At the PBE level, hexagonal As4 Be3 Y2 (#187) shows a calculated energy gap of 0.00 eV. At the PBE level, a sheet of BSb shows an ionization potential (IP) of 4.49 eV. According to HSEsol, a sheet of Sb4Se3Te3 (remark: doubtful) has an ionization potential (IP) of 5.33 eV. According to PBEsol, orthorhombic Co1 Fe1 (#65) has a heat of formation of 0.01 eV/atom. According to HSE06@PBE, a sheet of monoclinic S2 Se4 Sn3 (#12) (number of layers: 2) has an ionization potential (IP) of 6.55 eV. According to MACE-MPA-0+D3(BJ) (machine-learned potential), Y2TaNbO8 (C2) has a V/N of 12.5 A^3/atom. At the HSE06@PBE level, monoclinic ordered Ge₀.₈₇₅Si₀.₁₂₅(0 0 1) (#12) (H-terminated 8.0 Å slab) shows an electron affinity of 3.09 eV. According to LDA, orthorhombic Hf1 Pt1 Si2(0 1 0) (#26) (thickness t = 6.8 Å) has a work function of 3.13 eV. At the LDA level, a neutral H interstitial defect (Hᵢ) in trigonal ordered Sn₀.₂Si₀.₈C (#156) (40 atoms per supercell, pure elements as reference) (remark: doubtful: it includes the strain energy of another functional's geometry) shows an energy of formation of 1.71 eV. According to PBE, rutile-type iridium oxide(0 0 1) (thickness t = 8.0 Å) has a work function of 5.02 eV. At the PBE level, a neutral Ga-on-Al antisite (4-fold site) in InGaAl2O6 (Cm) (30-atom cell) shows an avg. 1NN radial relaxation around the defect (+ outward, − inward) of 0.070 Å and a largest displacement of a host atom of 0.094 Å. According to PBE, a sheet of PbGeS3 (P21/c) (1 layer) has an electron affinity of 3.43 eV. At the PW91 level, orthorhombic Si4 Ta3 V1 (#25) shows a density of states N(E) averaged over approximately EF ± 0.4 eV of 0.436 states/eV per atom. According to HSE06, rhombohedral Be3 S2 Se2 Zn1(112̄0) (#160) (thickness t = 7.2 Å) has an ionization potential (IP) of 6.58 eV. According to HSE06@PBE, a neutral S-on-Se antisite (site 2 of 5) in Cd3Zn3SSe5 (P3m1) (36-atom cell) has a calculated widest DOS gap near the Fermi level EF of 1.566 eV and a calculated energy gap between occupied and unoccupied states of 1.566 eV. According to PBEsol, trigonal In3 Ni2(0001) (#164) (thickness t = 16.1 Å) (remark: doubtful: it includes the strain energy of another functional's geometry) has a γ_surf of 1.36 J/m^2. At the HSE06 level, a sheet of ordered Mg₀.₅Cd₀.₅I₂ shows an electron affinity of 3.76 eV. According to RPBE, orthorhombic C1 N5 Ta6(0 1 0) (#38) (thickness t = 13.7 Å) (remark: doubtful: it includes the strain energy of another functional's geometry) has a γ_surf of 3.07 J/m^2. At the PBEsol level, the (1 0 0) face of rutile (titanium dioxide) (thickness t = 4.6 Å) shows an electron affinity of 4.70 eV. In experiments on TiO2 (rutile, P42/mnm), the electron affinity is 4 eV (single crystal, vacuum-reduced n-type, derived using Au work function 4.9 eV, Au Schottky barrier height). At the rSCAN level, B2 YZn (Pm-3m) shows a V/N of 22.6 A^3/atom. Measurements on YZn (Pm-3m) find a volume of 22.56 Å³/atom (diffraction). According to r2SCAN, tetragonal lead(II) oxide (remark: doubtful: it includes the strain energy of another functional's geometry) has a heat of formation of -1.28 eV/atom. Measurements on it find a formation enthalpy of -217.3 kJ/mol (litharge, 298 K). According to PBE0@PBE, a neutral Zr vacancy in a sheet of ZrNCl (24-atom cell) (remark: doubtful) has an electron affinity of 5.97 eV. According to HSE03, zinc-blende cadmium oxide has a calculated energy gap of 0.78 eV. Experimentally, CdO (Fm-3m) has an optical gap of 2.5 eV (direct). According to HSE06@PBE, a sheet of monoclinic Mo1 S6 W2 (#8) (1L nanosheet) has an electron affinity of 3.52 eV. According to PBEsol, a Ta atom occupying a Zr lattice site (Ta_{Zr}) in monoclinic ordered Zr₀.₅Ti₀.₅Si (#11) (12.5% Ta-doped) has a density of states N(E) averaged over approximately EF ± 0.4 eV of 0.359 states/eV per atom. According to PBEsol, a (11-20) film of Cd2 Cl1 P1 (roughly 9 angstroms thick, using the ordered phase's crystallographic axes, outermost phosphorus atoms replaced by antimony) has an ionization potential (IP) of 5.05 eV. According to PBE, orthorhombic ordered PdSi₀.₅Ge₀.₅ (#26) (remark: doubtful: it includes the strain energy of another functional's geometry) has a heat of formation of -0.47 eV/atom. According to PBE+D3(BJ), SnGeSe4 (P2/m) has a mean spacing of neighbouring layers of 5.919 Å. According to LDA, a sheet of monoclinic Mo1 S4 Se2 W2 (#8) (1L nanosheet) (remark: doubtful) has an electron affinity of 4.34 eV. According to LDA, tetragonal Ag1 Ti1 (#129) has a density of states N(E) averaged over approximately EF ± 0.2 eV of 0.480 states/eV per atom. According to PBE, the (100) surface of FeCoNi (I4mm) (5.0 Å film) has a γ_surf of 2.33 J/m^2. According to PBEsol, Fe (Fm-3m) has a density of states N(E) averaged over approximately EF ± 0.4 eV of 1.638 states/eV per atom, a spin polarisation near the Fermi level of -0.03 % and a maximum site-projected spin moment of 0.004 Bohr magnetons. Experiment gives Fe (γ (fcc), Fm-3m) an ordered moment of 0.7 μB (for Fe, approximate, metastable γ-Fe at low temperature).